First-principles data

Compound  Symmetry  Case  Functional  Remark  Result  expt.
β-PbO  -  -  r²SCAN+D3(BJ)  -  formation enthalpy -1.3 eV/atom  formation enthalpy -52.07 kcal/mol (yellow, orthorhombic, 298 K)
Au2ZnSiSe4  Pmn2_1  -  DFT-r2SCAN  -  cell volume per atom 24 Å^3/atom  -
InGa3Se3S  Pm  freestanding sheet, 2-layer slab  rev-vdW-DF2  doubtful  ionization energy 5.8 eV  -
ScGe2BiTe5  R3m  point defect Al(Ge) (site 1 of 2), Al doping level: 12.5%  DFT (LDA)  -  electronic density of states near the Fermi level (within about 0.4 eV) 0.350 states/eV per atom  -
Ta2N (tantalum nitride)  P-31m  -  DFT-r2SCAN  -  formation enthalpy -1.0 eV/atom  formation enthalpy -270.7 kJ/mol (298.15 K, combustion bomb calorimetry)
K4I3Cl  Pm-3m  -  PET-OMAD-S (machine-learned potential)  -  bulk modulus K 14 GPa  -
In4GaAlN3As3  Cm  -  BLYP  doubtful: it includes the strain energy of another functional's geometry  Ga5AlN3As3–In5AlN3As3 mixing energy (P31m endmembers as reference) -35.59 meV atom⁻¹  -
Mo-Pd compound MoPd8  I4/mmm  (110) surface, thickness t = 11.6 Å  DFT-r2SCAN  -  surface energy per unit area 1.6 J/m^2  -
CaMnF5 (calcium manganese fluoride)  C2/c  point defect Sn(Mn), site fraction 1/4  r²SCAN+rVV10  not the ground state  net spin magnetic moment per cell 13 μB; max. atomic spin moment ms 3.831 μB  -
Nb-Pt compound NbPt2  Immm  -  DFT-r2SCAN  -  electronic density of states near the Fermi level (within about 0.4 eV) 0.527 states/eV per atom  -
MnW2B4 (manganese tungsten boride)  Immm  -  DFT-r2SCAN  -  electronic density of states near the Fermi level (within about 0.4 eV) 0.424 states/eV per atom; DOS spin polarization near EF 18.69 %; max. atomic spin moment ms 3.017 μB  -
Hf2Mo2C3  C2/m  (001) surface, 15.6 Å film  DFT-HSE06  doubtful: it includes the strain energy of another functional's geometry  surface energy per unit area 2.4 J/m^2  -